DFT results

SnZnAsP in Cc / WC (remark: doubtful: it includes the strain energy of another functional's geometry) / formation energy -0.2 eV atom⁻¹
HgCd₂Mg₂Te₂Se₃ in P1 / DFT (r2SCAN) / formation energy -0.8 eV atom⁻¹
TaTi in Cmmm / RPBE (remark: doubtful: it includes the strain energy of another functional's geometry) / formation energy 0.1 eV atom⁻¹
cubic pyrochlore calcium pyrotantalate / DFT (PBEsol) / formation energy -3.1 eV atom⁻¹
AlSc₂GaN₄ in Pm / PET-OMat-S (machine-learned potential) / formation energy -1.3 eV atom⁻¹
hexagonal perovskite rubidium nickel trichloride / rSCAN (remark: doubtful: it includes the strain energy of another functional's geometry) / formation energy -1.5 eV atom⁻¹
Ti₂HfN₃ in P3̄m1 / DFT (r2SCAN) (remark: doubtful: it includes the strain energy of another functional's geometry) / formation energy -2.0 eV atom⁻¹
SnZnCdO₄ in Pmma / DFT-LDA / formation energy -1.7 eV atom⁻¹
SnS2 in Fd-3m / PET-OMat-S (machine-learned potential) / formation energy -0.4 eV atom⁻¹ [experimental value: SnS2 (hexagonal, P-3m1): formation enthalpy -153.6 kJ/mol, or -0.5307 eV/atom (298.15 K)]
W₂MoS₃Te₃, 2D slab / PET-OMAD-S (machine-learned potential) / formation energy -0.4 eV atom⁻¹
H2Zn4AsPO10 in P1 / DFT-LDA / formation energy -1.8 eV atom⁻¹
LaScGe2Si2 in P2 / DFT (PBE) / formation energy -0.4 eV atom⁻¹
MoNbSi₃C₅ in Cm / DFT (r2SCAN) / formation energy 0.2 eV atom⁻¹
SnGeBi4Te8 in Cm / PBE+D3(BJ) / formation energy -0.2 eV atom⁻¹
Pd₄CaBaAs₄ in I4/mmm / DFT (r2SCAN) / formation energy -0.8 eV atom⁻¹
AlSiGeTaO₈ in I4̄m2 / DFT (r2SCAN) (remark: doubtful: it includes the strain energy of another functional's geometry) / formation energy -2.6 eV atom⁻¹
cubic strontium disilicide / DFT (r2SCAN) / formation energy -0.4 eV atom⁻¹ [experimental value: SrSi2 (I41/amd): formation enthalpy -120.9 kJ/mol (298 K, Knudsen effusion mass spectrometry and weight loss)]
Ti₂CSi in Pmn2₁ / DFT (PBEsol) (remark: doubtful: it includes the strain energy of another functional's geometry) / formation energy -0.6 eV atom⁻¹
GaAlYN₃ in Cc / PET-OMat-S (machine-learned potential) / formation energy -1.2 eV atom⁻¹
ordered Ga₀.₂₅Sc₀.₇₅N in Pm / optB88-vdW (remark: doubtful: it includes the strain energy of another functional's geometry) / formation energy -1.6 eV atom⁻¹
Ga₅InSe₄S₂ in Cm, 2D slab, 1 ML / DFT-LDA (remark: doubtful: it includes the strain energy of another functional's geometry) / formation energy -0.6 eV atom⁻¹
chalcopyrite CdSiAs2 in I-42d / PET-MAD-S 1.6 (machine-learned potential) / formation energy -0.2 eV atom⁻¹ [experimental value: formation enthalpy -74.5 kJ/mol]
SnCdBa₄As₄ in Cm / PET-MAD-S 1.6 (machine-learned potential) / formation energy -1.1 eV atom⁻¹
Sn₂SiGeO₈ in Cmmm / DFT (r2SCAN) / formation energy -2.0 eV atom⁻¹